Calculated properties

Task: estimate the rVV10 result for Ni3TeO6 (space group R3).
Answer: Ni spin magnetic moment m_s 1.49 Bohr magnetons
Experimentally, Ni3TeO6 (R3) has an ordered moment of 1.93 μB (for Ni, taken as equal on the three Ni sites, at 1.5 K, by neutron diffraction, on a powder).

Q: What does revPBE give for Co2MnSn (space group Fm-3m)?
A: The net magnetization is 1.26 μB/atom.
In experiments on it, the saturation moment per atom is 1.258 μB (5 K, SQUID magnetometry).

Task: estimate the OFR2 result for vanadium germanide (V5Ge3) (space group I4/mcm).
Answer: volume per atom 13.4 Å^3/atom
Measurements on V5Ge3 (P63/mcm) find a volume of 14.23 Å³/atom (diffraction).

Task: estimate the DFT (r2SCAN) result for potassium vanadium oxide (KV4O10) (space group Cmcm) (remark: in its own antiferromagnetic order).
Answer: net magnetization 0.00 μB/atom

Task: estimate the rev-vdW-DF2 result for Cd4As2Br3 (space group Pa-3).
Answer: a-axis lattice constant 12.725 Å
In the lab, it shows a = 12.625 Å (150 K, diffraction).

Task: estimate the DFT (r2SCAN) result for AlB2-type CrB2.
Answer: ΔE_f -0.36 eV per atom
Experiment gives it a formation enthalpy of -130 kJ/mol (298 K).

Task: estimate the DFT-PBEsol result for zircon-type VYO4 (on the r2SCAN structure) (remark: on the structure from r²SCAN, of the electrons alone, at long wavelengths).
Answer: index of refraction (n) 2.07 and linear birefringence 0.208
Experiment gives VYO4 (I41/amd) a refractive index of 1.97 (at 800 nm) and a size of the birefringence of 0.23 (tetragonal, single crystal, at 589 nm).

Q: What does optB86b-vdW give for YCsTe3O8 (space group R-3)?
A: The a-axis lattice constant is 7.332 Å and the c is 28.979 Å.
Measurements on it find a = 7.377, c = 28.933 Å (298 K, diffraction).

Q: What does optB86b-vdW give for CdCl2-type NiCl2?
A: The calculated minimum direct band gap is 1.27 eV.
Experimentally, it has a band gap of 4.7 eV (single crystal, 100 K, photoconductivity).

Task: estimate the HSE06+D3 result for fluorite-type HgF2.
Answer: calculated minimum direct band gap 2.90 eV

Q: What does HSE06, corrected for spin-orbit coupling give for VPbO3Cl (space group Pnma)?
A: The ΔE_f is -1.88 eV per atom.

Task: estimate the r2SCANh result for CdI2-type CoBr2.
Answer: volume per atom 25.9 Å^3/atom